With PBEsol, we obtain for Mg7ZnS6SeTe (space group Cm) a V/N of 23.7 Å³ per atom.

With PBEsol, we obtain for Mn2Fe2Co (space group C2/m) a V/N of 10.7 Å³ per atom.

Calculations on Ru3Pt (space group Pm-3m) with PET-OMat-S (machine-learned potential) yield a V/N of 14.2 Å³ per atom.

Calculations on ThCr2Si2-type SrCo2P2 (space group I4/mmm) with MACE-MPA-0 (machine-learned potential) yield a V/N of 16.8 Å³ per atom. Experimentally, it has a volume of 16.71 Å³/atom (diffraction).

With PBEsol, we obtain for ZrTiO4 (space group Pmn21) a V/N of 18.8 Å³ per atom.

With SevenNet-0+D3(BJ) (machine-learned potential), we obtain for GeSiO4 (space group P21/c) a V/N of 8.7 Å³ per atom.

With LDA, we obtain for HfZrSi2O8 (space group I-4m2) a V/N of 10.6 Å³ per atom.

Calculations on L10 PdPt (space group P4/mmm) with PBE yield a V/N of 15.4 Å³ per atom.

With PBEsol, we obtain for Ti2TaNbCo12 (space group I4/mmm) a V/N of 11.2 Å³ per atom.

Calculations on Ca2HfGeO6 (space group Fm-3m) with PBEsol yield a V/N of 11.8 Å³ per atom.

Calculations on NbCoPb (space group F-43m) with SevenNet-0+D3(BJ) (machine-learned potential) yield a V/N of 17.9 Å³ per atom.

Calculations on ZrSiC2 (space group P63mc) with PBEsol yield a V/N of 13.1 Å³ per atom.

Calculations on InGaS2 (space group R3m) with rev-vdW-DF2 yield a V/N of 24.0 Å³ per atom.

With Tersoff (force field), we obtain for SiC7 (space group P-43m) a V/N of 6.7 Å³ per atom.

Calculations on RuAsP (space group Pmn21) with MACE-MPA-0 (machine-learned potential) yield a V/N of 15.8 Å³ per atom.

With r²SCAN, we obtain for 2H-AgCoO2 (space group P63/mmc) a V/N of 10.9 Å³ per atom.

With PBE+D3(BJ), we obtain for WMoSTe2Se (space group Pmn21) a V/N of 21.4 Å³ per atom.

Calculations on ZnCd5S6 (space group P31m) with PBEsol yield a V/N of 23.8 Å³ per atom.

Calculations on low cristobalite (SiO2) with PBE+D3 yield a V/N of 12.9 Å³ per atom. Experimentally, SiO2 (P41212) has a volume of 14.35 Å³/atom (diffraction).

Calculations on InGaO3 (space group Cm) with LDA yield a V/N of 11.6 Å³ per atom. Experimentally, InGaO3 (P63/mmc) has a volume of 11.42 Å³/atom (diffraction).

With PET-OMAD-S (machine-learned potential), we obtain for GeSiC2 (space group R3m) a V/N of 11.1 Å³ per atom.

With PET-OMat-S+D3(BJ) (machine-learned potential), we obtain for Bi4AsTe2Se2Br (space group Cm) a V/N of 30.6 Å³ per atom.

With PBEsol, we obtain for VGeO4 (space group Cmmm) a V/N of 9.6 Å³ per atom.

Calculations on Zr3Ru3VSi2 (space group P-62m) with MACE-MPA-0 (machine-learned potential) yield a V/N of 16.4 Å³ per atom.

Calculations on Ta2NbC3 (space group Fmmm) with PBE yield a V/N of 11.2 Å³ per atom.

With PBE, we obtain for SnSiC2 (space group P-4m2) a V/N of 13.2 Å³ per atom.

With MACE-MPA-0 (machine-learned potential), we obtain for B1 LuS a V/N of 19.7 Å³ per atom. As measured, LuS (Fm-3m) has a volume of 19.21 Å³/atom (diffraction).

Calculations on Y2Re2AlSb (space group Amm2) with PET-OMat-S (machine-learned potential) yield a V/N of 21.3 Å³ per atom.

With SevenNet-0 (machine-learned potential), we obtain for HfO2 (space group P42/nmc) a V/N of 11.3 Å³ per atom. In experiments on HfO2 (P21/c), the volume is 11.53 Å³/atom (diffraction).

With PBE, we obtain for InGa3PBiSb2 (space group Cm) a V/N of 29.8 Å³ per atom.

With PBE+D3, we obtain for wurtzite InP (space group P63mc) a V/N of 26.1 Å³ per atom. In experiments on InP (F-43m), the volume is 25.41 Å³/atom (diffraction).

With CHGNet 0.3.0 (machine-learned potential), we obtain for Si4C3Ge (space group Cm) a V/N of 12.6 Å³ per atom.